formula	space group	system	method	calculated smallest direct gap [eV]	expt.
scheelite-type ScVO4	I41/a	(001) surface, 13.2 Å film	TASK	3.237	bulk ScVO4 (I41/amd): optical gap 3.49 eV (77 K, lowest band of the luminescence excitation spectrum)
Ra2GeO4	I4/mmm	(001) surface, 20.0 Å film	GGA-PBEsol	2.132	-
Mg2Nb2O7(010) surface	C2/m	t_film = 4.4 Å	r2SCAN meta-GGA	4.231	-
Al5PSb4	R3m	-	HSE06 hybrid DFT	0.941	-
RhSbSe4	C2/m	freestanding sheet, 2-layer-thick film	r²SCAN+D3(BJ)	1.114	-
Rb2PdO2(010) surface	Immm	t_film = 9.2 Å	r²SCAN+D3(BJ)-ATM	0.681	-
InAl4As3Sb2	C2	(100) surface, 18.8 Å film	HSEsol	1.235	-
Cd2HgS3(010) surface	Cmc2_1	t_film = 3.6 Å	HSE06 hybrid DFT	2.580	-
Sb4S2SeTe3	Cm	freestanding sheet, 2-layer-thick film	r²SCAN+D3(BJ)	0.353	-
RbCaCl3(100) surface	I4/mcm	t_film = 11.0 Å	r2SCAN meta-GGA	5.556	-
Ga3N2P(010) surface	Cmc2_1	t_film = 8.8 Å	HISS	3.109	-
PbCdSn2Te4	C2/m	-	HSE06 hybrid DFT	1.045	-
K3OBr	P4/mbm	-	HISS	2.775	-
Zr2TiSe6	P-31m	freestanding sheet, 2-layer-thick film	HSE06+D3	1.358	-
Pb3Sn2Se5(11-20) surface	R-3m	t_film = 6.4 Å	HSE06 hybrid DFT	0.278	-
LiCN(110) surface	Pnma	t_film = 10.1 Å	PBEsol+D3(BJ)	5.458	-
LaBiO4(001) surface	C2/c	t_film = 8.3 Å	HSE12	2.864	-
KAgSe	P4/nmm	-	HSE06 hybrid DFT	1.368	-
Rb2LiVS4	Fddd	-	HISS	3.099	-
AgBr3	R-3m	-	SCAN+rVV10	0.458	-
Pb5SnS4Se2	P-3m1	-	HSE06 hybrid DFT	0.637	-
K3Na2I5(010) surface	Immm	t_film = 10.3 Å	HSE06 hybrid DFT	4.792	-
Sc2S2Te	Immm	(010) surface, 10.1 Å film	HISS	2.631	-
ScAlO3	-	slab cut parallel to the (010) plane, about 8 Å thick, orientation given in the ordered crystal's axes, with yttrium in place of the outermost scandium	HSE06 hybrid DFT	4.654	-